Computed values

B2 cobalt monoaluminide (Pm-3m) by r²SCAN → average volume per atom 11.4 Å3/atom
NiCeC2 (Amm2) by BEEF-vdW → average volume per atom 13.5 Å3/atom
thallium sesquioxide (Ia-3) by HSE → heat of formation -0.58 eV/atom; vs experimental value: formation enthalpy -97.5 kcal/mol (298 K)
wulfenite (lead molybdenum oxide) by r²SCANh (remark: the highest of several in any direction) → LO phonon frequency at Γ 913 cm^-1
spinel zinc cobaltite by r²SCAN → calculated band-gap energy 1.65 eV; vs experimental value: ZnCo2O4 (Fd-3m): optical gap 2.26 eV (film, optical transmission)
H-form phosphorus(V) oxide by GGA-PBEsol (remark: it relaxed far from the starting structure) → heat of formation -2.02 eV/atom; vs experimental value: formation enthalpy -2.2091 eV/atom (hexagonal, single crystal, 298.15 K, relative to white phosphorus)
MoF5 (C2/m) by HSE (remark: it relaxed far from the starting structure) → μ_spin(Mo) 0.48 μB
dilithium tetraborate (I4_1cd) by r²SCAN0 → ion-clamped dielectric constant 2.42
Heusler AlHfNi2 by revPBE → net spin moment 0.00 Bohr magnetons per atom
Ba3MgNb2O9 (P-3m1) by r²SCAN0 → lattice constant a 5.752 Å, c-axis lattice parameter 7.061 Å; vs experimental value: a = 5.77, c = 7.08 Å (hexagonal perovskite, ceramic, X-ray diffraction)
cubic perovskite potassium zinc trifluoride by vdW-DF3-opt2 → polycrystalline shear modulus G 37.0 GPa, Young's modulus (isotropic average) 96.1 GPa, Poisson's ratio of a randomly oriented polycrystal 0.298, second-order elastic constant C11 136 GPa, second-order elastic constant C12 51.1 GPa, second-order elastic constant C13 51.1 GPa; vs experimental value: shear modulus 39.2 GPa (Voigt average of measured elastic constants), Poisson's ratio 0.289 (perovskite, 295 K, Hill average of measured single-crystal constants, ultrasonic pulse), C11 134.5 GPa, C12 52.7 GPa
tetragonal TlS (I4/mcm), on the r2SCAN+rVV10 structure by HISS → calculated band-gap energy 1.34 eV; vs experimental value: band gap 0.9 eV
half-Heusler TiPtSn (F-43m) by r²SCAN+D4 → calculated band-gap energy 0.99 eV
tetragonal gadolinium dicarbide by GGA-PBE → heat of formation -0.19 eV/atom; vs experimental value: formation enthalpy -25 kcal/mol (298 K)
hexagonal La2O3 (P-3m1) by vdW-DF3-opt2 → average volume per atom 16.2 Å3/atom; vs experimental value: La2O3 (Ia-3): volume 18.62 Å³/atom (diffraction)
CoF2 (P42/mnm) by RPBE → polycrystalline shear modulus G 21.9 GPa, Young's modulus (isotropic average) 60.4 GPa, Poisson's ratio of a randomly oriented polycrystal 0.381, second-order elastic constant C11 88.2 GPa, second-order elastic constant C12 82.7 GPa, second-order elastic constant C13 69.3 GPa; vs experimental value: shear modulus 37.71 GPa (rutile, 298 K, Hill average from single-crystal elastic constants, ultrasonic pulse), Poisson's ratio 0.347 (rutile, 298 K, Hill average from single-crystal elastic constants, ultrasonic pulse)
Cu3Au-type Au3Pd by r²SCAN → heat of formation -0.08 eV/atom; vs experimental value: Au3Pd (alloy, Fm-3m): formation enthalpy -32 kJ/mol (298 K, direct reaction calorimetry)
Ba2RbP5O15 (Pc) by vdW-DF2 → calculated lowest direct bandgap 4.87 eV
iron pyrite (FeS2) by HSE → incompressibility 133 GPa; vs experimental value: bulk modulus 147.4 GPa (pyrite, isotropic polycrystalline average)
corundum-type Ta2Mg4O9 by revPBE+D3 → calculated band-gap energy 4.33 eV
defect chalcopyrite mercury indium selenide, geometry: r2SCAN-rVV10 by G₀W₀@HSE06 → calculated band-gap energy 1.83 eV; vs experimental value: band gap 1.45 eV
Ag2Nb(S2)(P2S6) (Pnma) by r²SCAN → lattice constant a 12.385 Å, lattice parameter b 26.625 Å, c-axis lattice parameter 6.814 Å; vs experimental value: a = 12.219, b = 26.372, c = 6.752 Å (diffraction, on the paper's own axes)
alunite (KAl3S2O14H6) by rev-vdW-DF2 → average volume per atom 9.4 Å3/atom; vs experimental value: volume 9.42 Å³/atom (diffraction)
dilithium tungstate (R-3) by GGA-PBE → average volume per atom 14.1 Å3/atom; vs experimental value: volume 13.61 Å³/atom (diffraction)
hexagonal GaPtMn by r²SCAN → binding energy per atom relative to free atoms 4.57 eV/atom
HgTlCl3 (Pnma) by optB86b-vdW → average volume per atom 27.4 Å3/atom
CsCl-type caesium iodide (Pm-3m) by PBE+D3 → ion-clamped dielectric constant 3.36; vs experimental value: electronic permittivity 3.09 (CsCl type)
spinel cadmium selenochromite by r²SCAN+rVV10 → net spin moment 0.86 Bohr magnetons per atom; vs experimental value: saturation moment per atom 0.8543 μB (magnetometry)
monoclinic thorium dicarbide by vdW-DF3-opt2 → average volume per atom 15.4 Å3/atom; vs experimental value: volume 14.69 Å³/atom (diffraction)
phenakite (beryllium orthosilicate) by vdW-DF-cx → average volume per atom 9.0 Å3/atom; vs experimental value: volume 8.82 Å³/atom (diffraction)
ThSi (Pnma) by vdW-DF2 → average volume per atom 26.6 Å3/atom; vs experimental value: volume 24.08 Å³/atom (diffraction)
orthophosphoric acid (P2_1/c) by optB88-vdW → heat of formation -1.57 eV/atom; vs experimental value: formation enthalpy -1279 kJ/mol (monoclinic)